In experiments on unstrained SiS2 (Ibam), the volume is 24.65 Å³/atom (diffraction).
Q: What does rev-vdW-DF2 give for orthorhombic silicon disulfide (space group #72) (+1% uniaxial deformation along [001]) (remark: doubtful: it relaxed to a cell whose proportions differ from the given one's by over 8%)?
A: The volume is 24.3 Å³ per atom.

Experimentally, C6Cl4O2 (P21/c) at ambient pressure has a highest zone-centre phonon of 1690 cm⁻¹ (powder, FTIR absorption).
Q: What does rVV10 give for chloranil (C6Cl4O2) (1.5 GPa) (remark: without LO-TO splitting)?
A: The highest optical phonon frequency at Γ is 1633 cm^-1.

Q: What does DFT-r2SCAN give for La2NiSb (space group #62) (+2% uniaxial deformation along [001])?
A: The volume is 28.1 Å³ per atom.

Task: estimate the EAM (force field) result for Fe3Pd (space group #71).
Answer: bulk elastic modulus 182 GPa

Q: What does AM05 give for Au2La3 (space group #167) (remark: doubtful: it includes the strain energy of another functional's geometry)?
A: The energy per atom referenced to the I4/mmm structure is 63.21 meV atom⁻¹.

Task: estimate the DFT-HSE06 result for STeW (space group #216).
Answer: density of electronic states g(E) within roughly 0.4 eV on either side of the Fermi level 0.546 states/eV per atom

Q: What does DFT-HSE06 give for AuSb2Si4 (space group #12)?
A: The computed bandgap energy is 0.00 eV.

Q: What does EAM (force field) give for CoCuTi (space group #107) (remark: doubtful: it relaxed to a cell whose proportions differ from the given one's by over 8%)?
A: The volume is 13.4 Å³ per atom.

Task: estimate the r2SCAN+rVV10 result for AuCu2In2NiTi2 (space group #115).
Answer: volume 15.3 Å³ per atom

Task: estimate the HSE06+D3 result for HfSnS4 (space group C2/m) (+3% biaxial strain in the (100) plane).
Answer: computed minimum vertical band gap 1.275 eV, E_strain 18.85 meV atom⁻¹ and mean in-plane normal stress in the tension-positive convention 4.185 GPa

Q: What does DFT-r2SCAN give for CaGe4O9 (space group #5) (+1% (010) biaxial strain)?
A: The computed bandgap energy is 3.80 eV.

Task: estimate the N12 result for CoNiAu2Sn8 (space group Cmmm) (remark: doubtful: it includes the strain energy of another functional's geometry).
Answer: energy difference ΔE with respect to the I4/mmm ordered configuration -1.194 meV atom⁻¹

Task: estimate the DSH result for C8O4Te2 (space group #58) (+3% (001) biaxial strain, out-of-plane dimension fixed).
Answer: computed bandgap energy 2.97 eV

Experimentally, MgSiO3 (Pbca) at ambient pressure has a volume of 10.41 Å³/atom (diffraction).
Q: What does DFT-r2SCAN give for MgSiO3 post-perovskite (space group Cmcm) (at 4.5 GPa)?
A: The volume is 8.0 Å³ per atom.

Task: estimate the DD-RSH-CAM result for MnO6SrW (space group #149).
Answer: computed bandgap energy 4.65 eV

Q: What does DFT (LDA) give for C5H5N3O (space group #2)?
A: The computed minimum vertical band gap is 2.150 eV.

Q: What does HSEsol give for B3O15P3PbSr2 (space group #5) (+3% strain along the [100] axis, no transverse cell relaxation)?
A: The computed minimum vertical band gap is 6.615 eV.

Q: What does DFT-r2SCAN give for CdCu3MgSn (space group #186) (constrained to the MgCdCu3Ga lattice)?
A: The density of electronic states g(E) within roughly 0.4 eV on either side of the Fermi level is 0.228 states/eV per atom.

Task: estimate the DFT-PBEsol result for Ni5S (space group P-1) (on the lattice of Pd5S) (remark: doubtful: the cells may differ in a second way, such as a distortion that only some of them made, so their differences needn't come from the stated change).
Answer: magnetic moment 0.24 μB/atom

Q: What does MACE-MPA-0 (machine-learned potential) give for Hg2Mn2STe3 (space group Pmmm)?
A: The volume is 25.8 Å³ per atom.

Q: What does DFT-HSE06 give for KO3Ru (space group #14) (+1% (001) biaxial strain) (remark: doubtful: two programs disagree under PBEsol)?
A: The magnetic moment is 0.20 μB/atom.

Task: estimate the MACE-MPA-0 (machine-learned potential) result for Hf2OTi (space group #9).
Answer: bulk elastic modulus 164 GPa

Task: estimate the HSE06+D3 result for Bi2S9Si3 (space group #176).
Answer: calculated density 3.588 g cm⁻³, ⟨dNN⟩ 2.180 Å, a-axis lattice constant 8.431 Å, lattice parameter c 11.89 Å and mean first-shell distance at the S site 2.117 Å

Q: What does DFT-r2SCAN give for SnGe5Se12 (space group C2) (+2% uniaxial strain along [100], other dimensions held)?
A: The computed bandgap energy is 1.81 eV.

Q: What does DFT-r2SCAN give for B2GaIn4P7 (space group #44) (+3% (010) biaxial strain)?
A: The volume is 21.2 Å³ per atom.

Task: estimate the PET-OMAD-S (machine-learned potential) result for Ga2In2STe3 (space group #65).
Answer: heat of formation -0.32 eV/atom

Q: What does PET-OMat-S (machine-learned potential) give for Cd4MgS3Te2 (space group #160)?
A: The heat of formation is -0.62 eV/atom.

Task: estimate the DFT-r2SCAN result for Hf4TeSe3 (space group C2) (-1.6% biaxial strain in the (010) plane).
Answer: a-axis lattice constant 5.021 Å, unit cell dimension b 12.69 Å, lattice parameter c 5.020 Å, calculated density 11.20 g cm⁻³, ⟨dNN⟩ 2.704 Å and smallest first-neighbour distance of selenium 2.678 Å

Task: estimate the DFT (LDA) result for Ba3CoC4 (space group C2/m).
Answer: density of electronic states g(E) within roughly 0.2 eV on either side of the Fermi level 0.438 states/eV per atom

Q: What does EV93 give for NbF5 (niobium pentafluoride) (space group #85) (6 GPa) (remark: doubtful)?
A: The hole eff. mass (directional harmonic avg.) is 5.835 m_0.

Measurements on Ni2Ge (P63/mmc) find a = 3.95, c = 5.04 Å (NiAs type).
Q: What does DFT-r2SCAN give for Ni2Ge (dinickel germanide) (space group #194)?
A: The a-axis lattice constant is 3.981 Å, the lattice parameter c is 5.031 Å, the calculated density is 9.138 g cm⁻³ and the ⟨dNN⟩ is 2.371 Å.

Q: What does rMS-RPBEl give for O6Ru2V (space group #65)?
A: The density of electronic states g(E) within roughly 0.4 eV on either side of the Fermi level is 0.486 states/eV per atom.